defect chalcopyrite In2HgSe4 (on the r2SCAN+rVV10 structure) was studied in HISS, where its calculated band gap equals 1.76 eV. Measurements on In2HgSe4 (I-4) find a band gap of 1.58 eV (experimental column of Table 2).